Computed values

AgCuZnSnTe4 (I-4, tetragonal); HSE06; calculated band-gap energy: 0.75 eV
Nd2O2S (P-3m1, trigonal); r2SCAN (remark: 4f levels left out); calculated band-gap energy: 3.21 eV [experiment: band gap 4.28 eV (optical band gap)]